DFT results

Q: What does EV93 give for K₂SrSnTe₄ in I4̄2m, #121?
A: The calculated smallest direct gap is 1.333 eV.

Q: What does r2SCAN+SOC give for LaScPt₂Zn in I4̄m2, #119 (ε_biax = +1.5% in the (001) plane)?
A: The volume is 21 Å³/atom.

Q: What does B1WC give for MgZnPb₂Br₈ in C2/m, #12 (uniaxial [010] strain of -4.5%, laterally clamped)?
A: The calculated band gap is 3.3 eV.

Task: estimate the vdW-DF3-opt1 result for CrCu₄ in C2/m, #12.
Answer: calculated band gap 0.0 eV

Q: What does PET-OMAD-S (machine-learned potential) give for infinite-layer SrCuO₂ in P4/mmm, #123 (uniaxial strain ∥ [100]: +2.25%) (remark: without LO-TO splitting)?
A: The highest zone-center phonon is 536 cm-1.
Experimentally, unstrained SrCuO2 (Cmcm) has a highest zone-centre phonon of 580 cm⁻¹ (single crystal, polarized far-infrared reflectivity fit).

Task: estimate the DD-r2SCANH result for Be₂Cd₂ZnHgS₆ in Cm, #8 (applied [100]–[010] shear of +1.5%).
Answer: calculated band gap 2.8 eV

Task: estimate the DFT (PBEsol) result for NiGa₂Se₄ in P4̄2m, #111.
Answer: density 5.455 g/cm³, mean distance to the nearest neighbour 2.354 Å, lattice constant a 5.331 Å, lattice constant c 5.505 Å and mean distance from the Ni site to its 4 nearest neighbours 2.326 Å

Q: What does DFT (PBEsol) give for LaAg₃Si in I4mm, #107?
A: The lowest optical phonon at the zone centre (negative if imaginary) is 52.71 cm⁻¹.

Q: What does HSE06 hybrid DFT give for Zr2NiAs4 in P-4m2?
A: The elastic constant C33 is 178.3 GPa, the elastic constant C44 is 76.56 GPa, the Poisson's ratio (Hill average) is 0.289, the longitudinal speed of sound in a polycrystal is 5.532 km/s, the transverse speed of sound in a polycrystal is 3.014 km/s and the elastic Debye temperature is 384.3 K.

Task: estimate the GW (G0W0@r2SCAN) result for Ga2SeTe2 in Cc.
Answer: calculated band gap 2.2 eV
Measurements on Ga2SeTe2 (defect zincblende, vacancies without long-range order, F-43m) find a band gap of 1.27 eV (optical transmission and reflectance).

Q: What does PET-OMat-S (machine-learned potential) give for Zr2NbC2 in C2/c?
A: The formation energy is -0.7 eV/atom.

Task: estimate the rVV10 result for LaAlSb₂S₆ in R3m, #160.
Answer: formation energy -0.9 eV/atom

Q: What does r2SCAN meta-GGA give for InGa₂NAs₂ in Imm2, #44?
A: The volume is 20 Å³/atom.

Q: What does DFT-LDA give for Tl₂CdGeS₄ in I4̄2m, #121?
A: The electron effective mass is 0.42 m_e.

Task: estimate the DFT (PBEsol) result for Pb4GeTe5 in I4/mmm.
Answer: formation energy -0.3 eV/atom

Task: estimate the optB88-vdW result for SO3 in P21/c (+4.5% shear strain between [001] and [010]).
Answer: energy relative to the unstrained cell 0.909 meV/atom and shear stress 0.533 GPa

Q: What does r2SCAN meta-GGA give for Mn₃Pt₂ in P4/mmm, #123 (uniaxial strain ∥ [100]: -1%) (remark: not the ground state)?
A: The magnetic moment is 2.6 μB/atom.

Task: estimate the DFT (PBEsol) result for NbMoRuPt in Ama2 (remark: without LO-TO splitting).
Answer: highest zone-center phonon 340 cm-1

Task: estimate the HSE06 hybrid DFT result for BaSrZnGe in R3m, #160.
Answer: density of states within about 0.2 eV of the Fermi level 0.324 states/eV per atom and mean Fermi velocity 2.614 10⁵ m/s

Task: estimate the SOGGA result for cuprite (Cu₂O) (remark: without LO-TO splitting).
Answer: highest zone-center phonon 660 cm-1
As measured, it has a highest zone-centre phonon of 605 cm⁻¹ (cuprite, single crystal, infrared reflectance with Kramers-Kronig transformation).

Q: What does HSE06 hybrid DFT give for Sc2InO in R-3m?
A: The bulk modulus is 108 GPa.

Task: estimate the DFT (PBEsol) result for vacancy-ordered double perovskite Cs₂ZrBr₆ in Fm3̄m, #225.
Answer: Poisson's ratio (Hill average) 0.269, longitudinal speed of sound in a polycrystal 2.098 km/s, transverse speed of sound in a polycrystal 1.180 km/s and elastic Debye temperature 119.5 K

Q: What does PET-OMat-S (machine-learned potential) give for Sc₃RuAg₂ in P4/mmm, #123?
A: The formation energy is -0.4 eV/atom.

Task: estimate the DFT (PBEsol) result for ceria (CeO₂) in Fm3̄m, #225.
Answer: lattice constant a 5.405 Å, density 7.241 g/cm³, mean distance to the nearest neighbour 2.340 Å, shortest distance from O to its first shell of neighbours 2.340 Å and longest distance from O to its first shell of neighbours 2.340 Å
Experiment gives it a = 5.41 Å (fluorite, X-ray diffraction) and a density of 7.3 g/cm³ (cubic).